Calculated properties

* Mg2Cd2Te3S (space group Pm): HSE06 me* 0.16 m0
* BiSeI (space group P6_3mc, no. 186): DD-RSH-CAM calculated minimum direct energy gap 2.380 eV [experiment: BiSeI (Pnma): smallest direct gap = 1.39 eV (film, room-temperature photoluminescence peak)]